{"compound": "Y2CoAg", "space_group": "P4/mmm", "method": "PET-OMat-S (machine-learned potential)", "C44 [GPa]": 32.93, "ν_H": 0.306, "isotropic aggregate V_P [km/s]": 4.124, "shear sound speed (polycrystalline) [km/s]": 2.181, "Debye characteristic temperature from elastic data [K]": 261.3}
{"compound": "CoAs", "space_group": "Cmc21", "method": "PBEsol", "DOS near E_F (about ±0.4 eV) [states/eV per atom]": 0.638}
{"compound": "TaWMo2Si8", "space_group": "Pmmm", "method": "r2SCAN", "average volume per atom [A^3/atom]": 13.7}
{"compound": "Cr3MnSe4", "space_group": "P2/m", "system": "+3.6% uniaxial strain along [100], other dimensions held", "method": "PBEsol", "DOS near E_F (about ±0.2 eV) [states/eV per atom]": 0.748, "DOS spin polarization near E_F [%]": -17.06, "largest atomic spin magnetic moment [Bohr magnetons]": 3.587, "E_strain [meV/atom]": 8.314, "uniaxial stress (+ tensile, − compressive) [GPa]": 4.758}
{"compound": "Cs4Co2O5", "space_group": "C2/c", "method": "r2SCAN", "largest atomic spin magnetic moment [Bohr magnetons]": 2.810}
{"compound": "AgMnCu2F7", "space_group": "C2/m", "method": "PBE+U", "average volume per atom [A^3/atom]": 14.2}
{"compound": "WO3", "space_group": "P21/c", "method": "PBEsol", "average volume per atom [A^3/atom]": 13.6, "experiment": "WO3 (P4/nmm): volume 13.83 Å³/atom (diffraction)"}
{"compound": "LaCo2Ga", "space_group": "Pnma", "method": "PBE", "average volume per atom [A^3/atom]": 17.8}
{"compound": "w-BN", "method": "r2SCAN", "calculated energy band gap [eV]": 5.78, "experiment": "BN (phase not stated): band gap 5.8 eV (298 K)"}
{"compound": "ordered Zr0.25Ti0.75Si", "space_group": "Pm", "system": "-1.2% uniaxial strain along [100]", "method": "PET-OMAD-S (machine-learned potential)", "E_strain [meV/atom]": 1.863, "uniaxial stress (+ tensile, − compressive) [GPa]": -3.288}
{"compound": "TaNb2VO10", "space_group": "Pm", "method": "PBE", "calculated energy band gap [eV]": 1.03}
{"compound": "LuYHg6", "space_group": "R-3m", "method": "rVV10", "DOS near E_F (about ±0.2 eV) [states/eV per atom]": 0.386}
{"compound": "InHgB2C2", "space_group": "P-3m1", "method": "rVV10", "average volume per atom [A^3/atom]": 13.3}
{"compound": "ordered Hg0.5Zn0.5Se", "space_group": "P3m1", "system": "at 1.5 GPa", "method": "HSE06", "calculated energy band gap [eV]": 0.66}
{"compound": "Sr2NdIn", "space_group": "Fm-3m", "method": "PBE", "E_f [eV per atom]": -0.04}
{"compound": "Sr2TiSnO6", "space_group": "P4/mmm", "method": "r2SCAN", "calculated energy band gap [eV]": 2.33}